DFT results

When L12 Fe3Ge is calculated with GGA-PBE, the density of states N(E) averaged over approximately EF ± 0.2 eV is 0.706 states/eV per atom, the mean magnitude of the group velocity on the Fermi surface is 2.522 10⁵ m/s, the DOS spin polarization near EF is -61.23 % and the largest local magnetic moment (spin contribution) is 2.148 μ_B. Experiment gives Fe3Ge (Pm-3m) an ordered moment of 2.2 μB (for Fe, magnetization and Mossbauer spectroscopy).